Relaxed structures from a DFT study of interstitial Ag in GeSe (Pnma)

They can include metastable forms and reference structures, such as a clean host or a free molecule. Learned potentials proposed many of the starting structures, and made any amorphous part.

A periodic cell (AgGe24Se24, charge +1), relaxed in r2SCAN+rVV10 with forces of up to 0.10 eV/Å left:
49
Lattice="0 -3.7969 -9.0978 0 -11.3908 0 -10.9665 0 -4.5489" pbc="T T T"
Ge -9.775 -14.24 -13.078
Ge -9.767 -10.427 -13.103
Se -9.278 -8.503 -11.496
Se -9.27 -4.744 -11.48
Se -9.445 -12.325 -11.385
Ge -6.796 -4.661 -10.859
Ge -6.806 -8.516 -10.819
Ge -7.097 -12.275 -10.55
Ge -1.319 -8.527 -9.553
Ge -1.306 -12.356 -9.542
Ge -1.339 -4.801 -9.516
Se -7.158 -6.595 -9.199
Se -3.825 -12.373 -9.067
Se -7.293 -10.345 -9.057
Se -3.82 -8.602 -9.07
Se -3.849 -4.794 -9.055
Se -7.248 -2.839 -9.084
Ge -9.665 -6.575 -8.647
Ge -9.82 -10.425 -8.538
Ge -9.762 -2.849 -8.542
Ge -4.127 -10.485 -7.369
Ge -4.138 -6.727 -7.363
Ge -4.184 -2.893 -7.401
Se -9.446 -8.476 -6.954
Se -9.372 -12.342 -6.892
Se -9.291 -4.734 -6.909
Se -1.625 -10.498 -6.836
Se -1.626 -6.622 -6.842
Se -1.714 -2.886 -6.757
Ge -6.992 -8.487 -6.465
Ge -6.86 -12.329 -6.377
Ge -6.797 -4.666 -6.328
Ge -0.939 -8.554 -5.324
Ge -1.313 -12.369 -5.103
Ge -1.338 -4.764 -5.09
Se -7.331 -10.414 -4.771
Se -7.31 -6.595 -4.733
Se -7.103 -2.797 -4.633
Se -3.771 -12.369 -4.492
Se -3.369 -8.58 -4.453
Se -3.786 -4.809 -4.476
Ge -9.582 -2.823 -4.108
Ag -5.865 -8.58 -3.566
Ge -3.934 -10.505 -2.791
Ge -3.906 -6.697 -2.767
Ge -4.109 -2.896 -2.821
Se -1.652 -2.867 -2.154
Se -1.535 -10.493 -2.118
Se -1.494 -6.636 -2.121

A periodic cell (AgGe24Se24, charge +3), relaxed in r2SCAN+rVV10:
49
Lattice="0 -3.7969 -9.0978 0 -11.3908 0 -10.9665 0 -4.5489" pbc="T T T"
Se -9.355 -8.492 -11.581
Se -9.319 -4.718 -11.551
Se -9.509 -12.31 -11.505
Ge -6.886 -4.626 -10.872
Ge -6.9 -8.482 -10.836
Ge -7.274 -12.257 -10.564
Ge -1.392 -8.558 -9.488
Ge -1.395 -12.41 -9.426
Ge -1.394 -4.842 -9.444
Se -7.243 -6.557 -9.217
Se -7.374 -10.333 -9.092
Se -3.88 -8.629 -9.083
Se -3.894 -4.841 -9.057
Se -7.362 -2.804 -9.11
Se -3.88 -12.417 -9.043
Ge -9.708 -6.593 -8.568
Ge -9.884 -10.416 -8.429
Ge -9.874 -2.816 -8.421
Ge -4.188 -10.496 -7.37
Ge -4.213 -6.751 -7.371
Ge -4.26 -2.938 -7.4
Se -1.661 -10.496 -6.892
Se -9.371 -8.465 -6.874
Se -1.645 -6.623 -6.898
Se -9.294 -4.732 -6.864
Se -9.315 -12.295 -6.798
Se -1.753 -2.889 -6.8
Ge -6.888 -8.467 -6.408
Ge -6.764 -12.315 -6.317
Ge -6.762 -4.665 -6.313
Ge -0.721 -8.542 -5.498
Ge -1.221 -12.36 -5.182
Ge -1.171 -4.769 -5.198
Se -7.206 -10.355 -4.696
Se -7.208 -6.592 -4.684
Se -7.087 -2.796 -4.608
Se -3.695 -12.393 -4.493
Se -3.33 -8.595 -4.51
Se -3.655 -4.813 -4.486
Ge -9.694 -6.614 -4.151
Ge -9.597 -2.774 -4.199
Ge -9.687 -10.441 -4.107
Ag -5.681 -8.54 -3.317
Ge -3.887 -10.524 -2.854
Ge -3.84 -6.699 -2.895
Ge -4.068 -2.912 -2.831
Se -1.645 -2.892 -2.092
Se -1.561 -10.521 -2.042
Se -1.557 -6.7 -2.027

A periodic cell (AgGe24Se24, charge -1), relaxed in r2SCAN+rVV10:
49
Lattice="0 -3.7969 -9.0978 0 -11.3908 0 -10.9665 0 -4.5489" pbc="T T T"
Se -9.395 -12.221 -11.483
Se -9.231 -8.436 -11.505
Se -9.32 -4.623 -11.524
Ge -6.75 -8.394 -10.82
Ge -6.9 -4.549 -10.764
Ge -7.057 -12.205 -10.65
Ge -1.451 -12.407 -9.68
Ge -1.433 -8.593 -9.637
Ge -1.247 -4.763 -9.549
Se -7.266 -10.282 -9.097
Se -7.21 -6.51 -9.145
Se -3.866 -12.395 -9.028
Se -3.851 -8.59 -8.988
Se -7.364 -2.727 -9.043
Se -3.692 -4.814 -8.843
Ge -9.726 -6.54 -8.588
Ge -9.783 -10.355 -8.535
Ge -9.867 -2.769 -8.478
Ge -4.071 -10.518 -7.325
Ge -4.05 -2.887 -7.257
Ge -4.024 -6.792 -7.053
Se -9.38 -12.249 -6.858
Se -9.397 -8.42 -6.909
Se -1.481 -6.721 -6.881
Se -9.36 -4.679 -6.864
Se -1.559 -10.48 -6.847
Se -1.537 -2.868 -6.846
Ge -6.836 -12.231 -6.369
Ge -6.891 -8.358 -6.434
Ge -6.827 -4.601 -6.32
Ge -1.204 -8.601 -5.175
Ge -1.287 -4.797 -5.189
Ge -1.356 -12.372 -5.14
Se -3.816 -12.465 -4.812
Se -7.251 -10.29 -4.78
Se -3.678 -8.52 -4.781
Se -3.731 -4.802 -4.773
Se -7.138 -6.54 -4.655
Se -7.125 -2.706 -4.625
Ge -9.712 -10.327 -4.088
Ge -9.622 -6.509 -4.102
Ge -9.611 -2.76 -4.099
Ge -4.079 -6.647 -3.116
Ag -5.361 -9.457 -3.001
Ge -4.117 -2.671 -2.78
Ge -4.133 -11.518 -2.377
Se -1.691 -6.686 -2.276
Se -1.731 -10.573 -2.196
Se -1.682 -2.854 -2.173

A periodic cell (AgGe24Se24, net moment 1 μB), relaxed in r2SCAN+rVV10 with forces of up to 0.10 eV/Å left:
49
Lattice="0 -3.7969 -9.0978 0 -11.3908 0 -10.9665 0 -4.5489" pbc="T T T"
Se -9.431 -12.255 -11.474
Se -9.256 -8.451 -11.527
Se -9.324 -4.663 -11.531
Ge -6.798 -8.432 -10.824
Ge -6.898 -4.599 -10.79
Ge -7.118 -12.235 -10.611
Ge -1.415 -12.374 -9.631
Ge -1.401 -8.571 -9.568
Ge -1.332 -4.748 -9.563
Se -7.224 -6.537 -9.166
Se -7.293 -10.296 -9.091
Se -7.387 -2.769 -9.06
Se -3.854 -12.392 -9.011
Se -3.856 -8.602 -8.97
Se -3.794 -4.82 -8.95
Ge -9.727 -6.547 -8.588
Ge -9.804 -10.359 -8.526
Ge -9.904 -2.786 -8.447
Ge -4.095 -10.523 -7.304
Ge -4.108 -2.917 -7.326
Ge -4.056 -6.823 -7.12
Se -9.411 -8.43 -6.904
Se -1.517 -6.628 -6.9
Se -9.394 -12.256 -6.847
Se -1.574 -10.481 -6.842
Se -9.358 -4.704 -6.844
Se -1.594 -2.86 -6.825
Ge -6.85 -12.271 -6.397
Ge -6.909 -8.392 -6.426
Ge -6.829 -4.637 -6.342
Ge -1.085 -8.542 -5.239
Ge -1.237 -4.754 -5.173
Ge -1.264 -12.367 -5.143
Se -7.257 -10.335 -4.789
Se -3.551 -8.453 -4.764
Se -7.129 -6.565 -4.657
Se -3.734 -12.461 -4.631
Se -3.707 -4.755 -4.609
Se -7.103 -2.739 -4.646
Ge -9.718 -10.362 -4.08
Ge -9.609 -6.54 -4.111
Ge -9.584 -2.77 -4.135
Ag -5.459 -9.224 -3.144
Ge -4.012 -6.699 -3.01
Ge -4.09 -2.902 -2.907
Ge -4.104 -11.24 -2.445
Se -1.706 -10.487 -2.221
Se -1.626 -6.652 -2.196
Se -1.658 -2.87 -2.153

A periodic cell (AgGe24Se24, charge +1), relaxed in r2SCAN+rVV10:
49
Lattice="0 -3.7969 -9.0978 0 -11.3908 0 -10.9665 0 -4.5489" pbc="T T T"
Ge -9.318 -6.645 -12.798
Se -9.292 -12.356 -11.489
Se -9.125 -8.599 -11.352
Se -9.121 -4.7 -11.347
Ge -6.788 -12.278 -10.862
Ge -6.62 -8.552 -10.677
Ge -6.59 -4.721 -10.714
Ge -1.386 -12.43 -9.619
Ge -1.609 -8.672 -9.556
Ge -1.578 -4.821 -9.6
Se -7.053 -2.783 -9.16
Se -7.187 -10.485 -9.102
Se -7.123 -6.656 -9.081
Se -3.82 -12.447 -8.971
Se -4 -8.696 -8.903
Se -3.976 -4.831 -8.909
Ge -9.54 -2.855 -8.763
Ge -9.659 -6.731 -8.702
Ge -9.704 -10.438 -8.631
Ge -4.156 -2.92 -7.256
Ge -4.126 -10.631 -7.211
Ge -4.166 -6.77 -7.22
Se -9.235 -4.776 -7.088
Se -9.297 -12.356 -7.002
Se -9.397 -8.552 -6.937
Se -1.62 -10.533 -6.701
Se -1.657 -6.729 -6.725
Se -1.667 -2.948 -6.712
Ge -6.81 -12.248 -6.361
Ge -6.905 -8.52 -6.364
Ge -6.785 -4.761 -6.332
Ag -10.663 -3.006 -5.726
Ge -1.372 -12.453 -5.007
Ge -1.359 -8.614 -5.037
Ge -1.41 -4.823 -5.004
Se -7.194 -10.414 -4.651
Se -7.21 -6.64 -4.668
Se -3.885 -12.404 -4.554
Se -3.92 -4.903 -4.566
Se -7.031 -2.83 -4.644
Se -3.853 -8.653 -4.519
Ge -9.64 -10.487 -4.04
Ge -9.66 -6.635 -4.024
Ge -4.607 -2.985 -3.033
Ge -4.231 -10.553 -2.854
Ge -4.241 -6.777 -2.851
Se -1.773 -10.541 -2.195
Se -1.778 -6.723 -2.178
Se -2.135 -2.95 -2.153

A periodic cell (AgGe24Se24, charge +1), relaxed in r2SCAN+rVV10 with forces of up to 0.10 eV/Å left:
49
Lattice="0 -3.7969 -9.0978 0 -11.3908 0 -10.9665 0 -4.5489" pbc="T T T"
Ge -9.758 -6.598 -13.019
Se -9.234 -12.291 -11.483
Se -9.268 -8.536 -11.454
Se -9.254 -4.662 -11.417
Ge -6.723 -12.225 -10.853
Ge -6.771 -4.732 -10.898
Ge -6.797 -8.447 -10.788
Ge -1.296 -12.361 -9.55
Ge -1.29 -4.616 -9.476
Ge -1.299 -8.675 -9.427
Se -3.878 -12.278 -9.266
Se -3.835 -4.893 -9.283
Se -7.114 -2.793 -9.245
Se -7.147 -10.385 -9.14
Se -7.22 -6.55 -9.14
Se -3.844 -8.572 -9.034
Ge -9.649 -10.397 -8.631
Ge -9.73 -6.633 -8.598
Ge -4.841 -2.899 -8.165
Ge -10.346 -2.833 -8.221
Ge -4.186 -10.525 -7.389
Ge -4.165 -6.65 -7.397
Se -9.418 -12.233 -6.876
Se -1.652 -10.456 -6.871
Se -9.281 -8.508 -6.927
Se -9.491 -4.78 -6.851
Se -1.651 -6.649 -6.846
Se -1.681 -2.844 -6.847
Ge -6.994 -4.67 -6.386
Ge -6.96 -12.274 -6.333
Ge -6.796 -8.481 -6.347
Ag -4.735 -2.73 -5.702
Ge -0.952 -12.388 -5.342
Ge -1.107 -4.684 -5.272
Ge -1.25 -8.551 -5.177
Se -7.142 -10.386 -4.653
Se -7.071 -6.549 -4.689
Se -7.311 -2.801 -4.651
Se -3.706 -8.571 -4.515
Se -3.407 -12.331 -4.352
Se -3.524 -4.793 -4.436
Ge -9.545 -6.613 -4.089
Ge -9.625 -10.402 -4.045
Ge -4.018 -10.436 -2.805
Ge -4.065 -6.708 -2.816
Ge -3.901 -2.888 -2.755
Se -1.566 -10.413 -2.154
Se -1.602 -6.66 -2.128
Se -1.466 -2.879 -2.018

A periodic cell (AgGe24Se24, net moment 1 μB), relaxed in r2SCAN+rVV10 with forces of up to 0.14 eV/Å left:
49
Lattice="0 -3.7969 -9.0978 0 -11.3908 0 -10.9665 0 -4.5489" pbc="T T T"
Ge -10.045 -14.147 -12.954
Se -9.283 -4.678 -11.464
Se -9.279 -12.229 -11.402
Se -9.142 -8.457 -11.445
Ge -6.787 -4.569 -10.905
Ge -6.639 -8.425 -10.816
Ge -6.832 -12.24 -10.725
Ge -1.324 -8.599 -9.633
Se -7.01 -6.51 -9.176
Se -7.084 -10.318 -9.099
Se -7.125 -2.77 -9.12
Se -3.721 -12.419 -9.042
Se -3.767 -8.601 -8.967
Se -3.501 -4.817 -8.908
Ge -9.609 -10.337 -8.723
Ge -9.529 -6.494 -8.748
Ge -9.642 -2.821 -8.633
Ge -4.038 -10.553 -7.322
Ge -3.937 -2.921 -7.338
Se -9.385 -8.381 -7.063
Ge -4.013 -6.807 -7.14
Se -9.358 -12.288 -7.028
Se -9.285 -4.687 -6.946
Se -1.552 -10.479 -6.762
Se -1.508 -6.675 -6.752
Se -1.466 -2.886 -6.717
Ge -6.95 -8.388 -6.483
Ge -6.9 -12.256 -6.401
Ge -6.804 -4.626 -6.333
Ge -1.198 -12.352 -5.069
Ge -1.284 -8.59 -5.046
Ge -1.263 -4.819 -5.013
Se -7.59 -10.324 -4.938
Se -3.772 -8.454 -4.746
Se -7.136 -6.567 -4.684
Se -3.674 -12.449 -4.599
Se -3.766 -4.751 -4.583
Se -7.134 -2.723 -4.644
Ge -9.575 -6.548 -4.019
Ge -9.586 -2.796 -4.038
Ag -5.626 -9.83 -3.454
Ge -4.169 -6.699 -2.991
Ge -4.056 -2.869 -2.862
Ge -3.925 -11.266 -2.316
Se -1.561 -10.464 -2.252
Se -1.697 -6.663 -2.26
Se -1.59 -2.899 -2.214
Ge -1.292 -8.528 -0.59
Ge -1.049 -0.972 -0.588

A periodic cell (AgGe24Se24, net moment 1 μB), relaxed in r2SCAN+rVV10 with forces of up to 0.13 eV/Å left:
49
Lattice="0 -3.7969 -9.0978 0 -11.3908 0 -10.9665 0 -4.5489" pbc="T T T"
Ge -9.769 -10.4 -13.044
Ge -9.7 -6.696 -13.043
Ge -6.143 -7.042 -11.557
Se -9.294 -12.328 -11.388
Se -9.253 -8.556 -11.434
Se -9.272 -4.722 -11.404
Ag -6.394 -9.555 -11.333
Ge -6.852 -12.356 -10.547
Ge -6.901 -4.747 -10.544
Ge -1.453 -12.396 -9.451
Ge -1.409 -4.712 -9.462
Ge -1.465 -8.628 -9.419
Se -3.943 -12.402 -9
Se -7.184 -10.453 -8.96
Se -3.952 -8.564 -9.013
Se -3.892 -4.807 -8.966
Se -7.319 -6.534 -8.833
Se -7.294 -2.784 -8.843
Ge -9.662 -10.433 -8.541
Ge -9.762 -6.596 -8.442
Ge -9.772 -2.778 -8.411
Ge -4.264 -10.494 -7.339
Ge -4.139 -6.713 -7.275
Ge -4.145 -2.916 -7.255
Se -1.58 -2.859 -6.864
Se -9.427 -12.255 -6.753
Se -1.685 -10.432 -6.846
Se -9.428 -8.563 -6.835
Se -1.582 -6.696 -6.82
Se -9.511 -4.681 -6.73
Ge -6.981 -4.843 -6.495
Ge -6.894 -12.204 -6.376
Ge -6.923 -8.519 -6.327
Ge -1.026 -12.316 -5.25
Ge -1.146 -8.573 -5.16
Ge -0.946 -4.775 -5.241
Se -7.314 -6.639 -4.689
Se -7.225 -2.832 -4.717
Se -3.57 -12.321 -4.592
Se -7.131 -10.391 -4.589
Se -3.478 -4.812 -4.621
Se -3.706 -8.587 -4.488
Ge -9.57 -10.421 -4.012
Ge -3.765 -2.871 -3.134
Ge -4.027 -6.648 -2.931
Ge -4.133 -10.498 -2.832
Se -1.709 -10.464 -2.078
Se -1.706 -6.687 -2.064
Se -1.614 -2.878 -2.045

A periodic cell (AgGe24Se24, charge -1), relaxed in r2SCAN+rVV10 with forces of up to 0.15 eV/Å left:
49
Lattice="0 -3.7969 -9.0978 0 -11.3908 0 -10.9665 0 -4.5489" pbc="T T T"
Ge -9.899 -6.626 -13.152
Ge -9.621 -10.417 -13.072
Ge -6.952 -5.754 -11.513
Se -9.339 -4.814 -11.469
Se -9.239 -12.269 -11.377
Se -9.379 -8.445 -11.444
Ag -5.913 -3.616 -10.907
Ge -6.919 -8.19 -10.842
Ge -6.823 -12.118 -10.504
Ge -1.346 -4.743 -9.552
Ge -1.351 -12.275 -9.541
Ge -1.411 -8.538 -9.531
Se -3.902 -8.535 -9.06
Se -3.848 -12.361 -9.004
Se -3.85 -4.755 -9.019
Se -7.218 -2.632 -8.886
Se -7.19 -10.27 -8.828
Se -7.236 -6.599 -8.845
Ge -9.693 -2.758 -8.569
Ge -9.692 -10.323 -8.542
Ge -9.692 -6.586 -8.506
Ge -4.204 -10.454 -7.353
Ge -4.273 -6.666 -7.379
Ge -4.129 -2.859 -7.298
Se -9.498 -12.209 -6.881
Se -9.46 -4.66 -6.851
Se -1.679 -10.393 -6.816
Se -9.508 -8.467 -6.784
Se -1.739 -6.612 -6.761
Se -1.614 -2.869 -6.802
Ge -6.968 -12.083 -6.638
Ge -6.992 -8.396 -6.388
Ge -6.968 -4.679 -6.355
Ge -1.118 -12.31 -5.208
Ge -1.251 -8.501 -5.124
Ge -1.332 -4.742 -5.077
Se -7.428 -2.638 -4.871
Se -7.145 -10.354 -4.665
Se -3.598 -12.348 -4.566
Se -7.199 -6.523 -4.61
Se -3.757 -8.506 -4.539
Se -3.826 -4.746 -4.491
Ge -9.532 -10.428 -3.998
Ge -3.902 -10.433 -2.99
Ge -4.222 -6.65 -2.805
Ge -4.064 -2.804 -2.848
Se -1.582 -10.403 -2.142
Se -1.743 -6.624 -2.137
Se -1.648 -2.836 -2.148

A periodic cell (AgGe24Se24, charge -1), relaxed in r2SCAN+rVV10 with forces of up to 0.21 eV/Å left:
49
Lattice="0 -3.7969 -9.0978 0 -11.3908 0 -10.9665 0 -4.5489" pbc="T T T"
Ge -9.74 -10.414 -13.108
Se -9.376 -12.346 -11.456
Se -9.322 -8.511 -11.461
Se -9.187 -4.711 -11.497
Ge -6.885 -8.536 -10.79
Ge -6.697 -4.704 -10.824
Ge -7.013 -12.273 -10.665
Ge -1.461 -12.328 -9.66
Se -7.348 -10.374 -9.067
Se -7.143 -6.597 -9.132
Se -3.756 -4.833 -9.053
Se -7.151 -2.825 -9.114
Se -3.833 -12.371 -8.984
Se -3.504 -8.717 -8.772
Ge -9.65 -6.585 -8.602
Ge -9.665 -2.827 -8.588
Ge -9.842 -10.43 -8.467
Ge -3.983 -6.679 -7.304
Ge -3.975 -2.953 -7.288
Ge -4.018 -10.643 -7.001
Se -9.299 -12.347 -6.859
Se -9.41 -8.475 -6.872
Se -9.254 -4.71 -6.92
Se -1.468 -2.853 -6.869
Se -1.498 -6.689 -6.792
Se -1.485 -10.535 -6.735
Ge -6.909 -8.493 -6.392
Ge -6.782 -12.28 -6.296
Ge -6.744 -4.675 -6.297
Ge -1.257 -4.743 -5.158
Ge -1.324 -12.416 -5.07
Ge -1.306 -8.585 -5.05
Se -3.831 -12.454 -4.825
Se -3.78 -8.71 -4.768
Se -3.706 -4.734 -4.798
Se -7.143 -10.366 -4.655
Se -7.246 -6.589 -4.7
Se -7.09 -2.818 -4.598
Ge -9.627 -10.455 -4.08
Ge -9.568 -2.812 -4.081
Ge -4.185 -10.599 -3.158
Ag -5.244 -7.494 -2.988
Ge -4.017 -3.15 -2.793
Se -1.756 -10.474 -2.288
Se -1.632 -6.542 -2.195
Se -1.56 -2.893 -2.213
Ge -3.982 -5.582 -2.141
Ge -1.333 -0.921 -0.591
Ge -1.032 -4.728 -0.521

A periodic cell (AgGe24Se24, charge +1), relaxed in r2SCAN+rVV10 with forces of up to 0.12 eV/Å left:
49
Lattice="0 -3.7969 -9.0978 0 -11.3908 0 -10.9665 0 -4.5489" pbc="T T T"
Se -9.49 -12.257 -11.573
Se -9.524 -4.727 -11.576
Se -9.373 -8.489 -11.545
Ge -7.117 -12.235 -10.852
Ge -7.135 -4.668 -10.88
Ge -6.931 -8.473 -10.83
Ag -5.214 -14.154 -10.22
Ge -1.323 -12.333 -9.609
Ge -1.342 -4.758 -9.578
Ge -1.478 -8.567 -9.494
Se -7.313 -10.377 -9.161
Se -7.281 -6.56 -9.184
Se -7.687 -2.785 -9.194
Se -3.967 -8.583 -9.026
Se -3.779 -12.361 -8.887
Se -3.81 -4.762 -8.949
Ge -9.771 -10.375 -8.522
Ge -9.73 -6.59 -8.544
Ge -10.123 -2.801 -8.324
Ge -4.171 -10.429 -7.259
Ge -4.247 -6.707 -7.327
Ge -4.07 -2.888 -7.189
Se -9.331 -8.47 -6.879
Se -9.415 -12.256 -6.807
Se -1.628 -10.438 -6.85
Se -1.723 -6.627 -6.831
Se -9.412 -4.733 -6.801
Se -1.581 -2.908 -6.768
Ge -6.896 -12.264 -6.318
Ge -6.846 -8.468 -6.28
Ge -6.884 -4.636 -6.324
Ge -1.111 -12.354 -5.204
Ge -1.124 -8.53 -5.234
Ge -1.301 -4.797 -5.086
Se -3.632 -12.426 -4.615
Se -7.171 -10.377 -4.608
Se -3.642 -8.536 -4.615
Se -7.139 -6.564 -4.616
Se -7.157 -2.758 -4.607
Se -3.798 -4.783 -4.476
Ge -9.684 -10.396 -4.162
Ge -9.647 -6.552 -4.194
Ge -9.657 -2.827 -4.164
Ge -3.859 -10.482 -3.149
Ge -4.171 -2.858 -2.858
Ge -4.17 -6.732 -2.846
Se -1.569 -10.444 -2.224
Se -1.734 -6.64 -2.135
Se -1.734 -2.877 -2.116

A periodic cell (AgGe24Se24, net moment 1 μB), relaxed in r2SCAN+rVV10 with forces of up to 0.15 eV/Å left:
49
Lattice="0 -3.7969 -9.0978 0 -11.3908 0 -10.9665 0 -4.5489" pbc="T T T"
Se -9.365 -8.434 -11.468
Se -9.337 -4.747 -11.477
Se -9.309 -12.25 -11.425
Ge -6.966 -5.545 -11.26
Ag -5.809 -14.776 -10.831
Ge -6.925 -8.308 -10.753
Ge -6.897 -12.129 -10.599
Ge -1.371 -4.783 -9.552
Ge -1.382 -12.3 -9.544
Ge -1.436 -8.55 -9.535
Se -3.926 -8.561 -9.059
Se -3.864 -12.375 -9.012
Se -7.278 -10.228 -8.998
Se -3.861 -4.778 -9.013
Se -7.312 -6.566 -8.922
Se -7.28 -2.57 -8.877
Ge -9.768 -10.324 -8.512
Ge -9.795 -6.572 -8.478
Ge -9.748 -2.738 -8.53
Ge -4.239 -6.688 -7.364
Ge -4.192 -10.477 -7.342
Ge -4.114 -2.88 -7.306
Se -9.456 -12.198 -6.838
Se -1.658 -10.412 -6.849
Se -9.481 -8.451 -6.784
Se -1.719 -6.622 -6.785
Se -9.455 -4.647 -6.838
Se -1.601 -2.894 -6.819
Ge -6.938 -12.166 -6.462
Ge -6.952 -4.682 -6.378
Ge -6.967 -8.408 -6.323
Ge -1.078 -12.33 -5.244
Ge -1.232 -8.521 -5.17
Ge -1.335 -4.758 -5.087
Se -7.268 -2.704 -4.782
Se -3.581 -12.389 -4.613
Se -7.16 -10.326 -4.618
Se -3.738 -8.534 -4.564
Se -7.192 -6.518 -4.607
Se -3.822 -4.773 -4.51
Ge -9.771 -2.792 -4.087
Ge -9.58 -10.387 -4.031
Ge -9.639 -6.58 -4.025
Ge -3.836 -10.485 -3.069
Ge -4.079 -2.837 -2.874
Ge -4.2 -6.681 -2.826
Se -1.668 -2.861 -2.16
Se -1.57 -10.435 -2.149
Se -1.744 -6.642 -2.139

A periodic cell (AgGe24Se24, charge +1), relaxed in r2SCAN+rVV10 with forces of up to 0.11 eV/Å left:
49
Lattice="0 -3.7969 -9.0978 0 -11.3908 0 -10.9665 0 -4.5489" pbc="T T T"
Ge -9.849 -6.613 -13.098
Se -9.272 -12.285 -11.553
Se -9.387 -8.525 -11.485
Se -9.467 -4.661 -11.476
Ge -6.829 -12.266 -10.843
Ge -7.01 -8.386 -10.688
Ge -7.174 -4.684 -10.558
Ge -1.419 -12.423 -9.469
Ge -1.37 -4.727 -9.484
Ge -1.38 -8.684 -9.447
Se -7.209 -10.387 -9.156
Se -3.88 -8.599 -9.069
Se -7.312 -2.729 -9.095
Se -3.91 -12.44 -9.021
Se -3.844 -4.825 -8.996
Se -7.545 -6.585 -8.946
Ge -9.704 -10.364 -8.549
Ge -9.821 -2.785 -8.491
Ge -10.018 -6.649 -8.335
Ge -4.151 -10.519 -7.362
Ge -4.127 -6.738 -7.35
Ge -4.114 -2.939 -7.283
Se -9.353 -12.244 -6.897
Se -1.621 -10.441 -6.88
Se -1.57 -2.902 -6.872
Se -1.607 -6.748 -6.81
Se -9.436 -4.703 -6.811
Se -9.355 -8.573 -6.749
Ge -6.857 -12.218 -6.366
Ge -6.904 -4.75 -6.419
Ge -6.811 -8.485 -6.281
Ge -1.018 -12.347 -5.299
Ge -1.029 -4.838 -5.234
Ge -1.286 -8.617 -5.11
Se -7.423 -2.793 -4.864
Se -3.444 -12.407 -4.589
Se -7.079 -10.417 -4.583
Se -7.074 -6.555 -4.623
Se -3.48 -4.888 -4.565
Se -3.753 -8.639 -4.476
Ge -9.574 -10.361 -4.175
Ge -9.558 -6.599 -4.139
Ge -3.559 -2.972 -3.023
Ag -5.918 -2.508 -2.861
Ge -4.042 -10.605 -2.849
Ge -4.08 -6.718 -2.85
Se -1.624 -10.484 -2.107
Se -1.661 -6.741 -2.082
Se -1.379 -2.916 -2.067

A periodic cell (AgGe24Se24, charge +1), relaxed in r2SCAN+rVV10 with forces of up to 0.14 eV/Å left:
49
Lattice="0 -3.7969 -9.0978 0 -11.3908 0 -10.9665 0 -4.5489" pbc="T T T"
Ge -9.824 -10.413 -12.953
Ge -9.785 -6.56 -13.047
Se -9.246 -12.31 -11.358
Se -9.321 -8.473 -11.378
Se -9.302 -4.647 -11.426
Ge -6.815 -8.446 -10.863
Ge -6.734 -12.259 -10.77
Ge -6.812 -4.653 -10.8
Ge -1.313 -12.425 -9.541
Se -7.144 -6.56 -9.157
Se -3.59 -4.77 -9.199
Se -7.088 -10.335 -9.139
Se -3.688 -8.637 -9.12
Se -7.121 -2.803 -9.083
Se -3.825 -12.412 -9.01
Ge -9.596 -10.371 -8.688
Ge -9.642 -6.658 -8.677
Ge -9.644 -2.715 -8.707
Ge -3.831 -6.695 -7.657
Ge -4.178 -10.496 -7.364
Ge -4.104 -3.013 -7.395
Se -9.326 -12.246 -6.981
Se -9.356 -8.503 -6.968
Se -9.574 -4.682 -7.002
Se -1.498 -6.704 -6.807
Se -1.715 -10.481 -6.693
Se -1.646 -2.852 -6.744
Ge -6.877 -12.234 -6.291
Ge -6.914 -8.41 -6.305
Ge -7.273 -4.546 -6.313
Ag -5.055 -5.551 -5.859
Ge -0.997 -4.761 -5.204
Ge -1.387 -12.367 -5.016
Ge -1.359 -8.586 -5.016
Se -7.172 -10.343 -4.636
Se -7.412 -6.559 -4.616
Se -7.336 -2.735 -4.614
Se -3.854 -12.402 -4.475
Se -3.832 -8.529 -4.486
Se -3.415 -4.767 -4.188
Ge -9.624 -10.346 -4.007
Ge -4.137 -10.472 -2.821
Ge -4.026 -6.727 -2.676
Ge -4.045 -2.824 -2.686
Se -1.626 -10.406 -2.267
Se -1.541 -2.843 -2.211
Se -1.566 -6.749 -2.126
Ge -1.075 -0.909 -0.652
Ge -1.164 -4.786 -0.546

A periodic cell (AgGe24Se24, net moment 1 μB), relaxed in r2SCAN+rVV10 with forces of up to 0.19 eV/Å left:
49
Lattice="0 -3.7969 -9.0978 0 -11.3908 0 -10.9665 0 -4.5489" pbc="T T T"
Se -9.345 -12.362 -11.46
Se -9.372 -4.667 -11.458
Se -9.292 -8.475 -11.403
Ge -7.013 -13.177 -11.236
Ge -6.94 -4.534 -10.753
Ge -6.871 -8.406 -10.601
Ag -5.562 -11.34 -10.427
Ge -1.382 -8.522 -9.531
Ge -1.41 -4.762 -9.54
Se -3.848 -8.609 -8.966
Se -7.235 -6.481 -9.008
Se -3.891 -4.764 -9.018
Se -3.66 -12.393 -8.874
Se -7.268 -10.185 -8.868
Se -7.347 -2.819 -8.9
Ge -9.735 -10.367 -8.526
Ge -9.719 -6.545 -8.524
Ge -9.817 -2.825 -8.429
Ge -4.188 -6.692 -7.323
Ge -4.186 -2.922 -7.292
Ge -4.031 -10.487 -7.212
Se -9.457 -12.267 -6.816
Se -9.447 -8.415 -6.843
Se -1.672 -6.622 -6.768
Se -1.544 -10.489 -6.733
Se -9.467 -4.708 -6.747
Se -1.693 -2.873 -6.698
Ge -6.93 -8.396 -6.452
Ge -6.953 -12.306 -6.369
Ge -6.956 -4.648 -6.288
Ge -1.14 -8.527 -5.149
Ge -1.315 -12.385 -5.011
Ge -1.312 -4.761 -5.041
Se -7.261 -10.324 -4.776
Se -3.648 -8.608 -4.587
Se -7.139 -6.565 -4.587
Se -7.189 -2.746 -4.588
Se -3.817 -12.376 -4.485
Se -3.829 -4.76 -4.506
Ge -9.759 -10.417 -4.078
Ge -9.555 -6.597 -4.017
Ge -9.641 -2.818 -4.001
Ge -3.946 -6.724 -3
Ge -4.091 -10.447 -2.84
Ge -4.253 -2.879 -2.799
Se -1.652 -10.466 -2.168
Se -1.603 -6.625 -2.17
Se -1.78 -2.866 -2.119
Ge -1.19 -8.558 -0.537
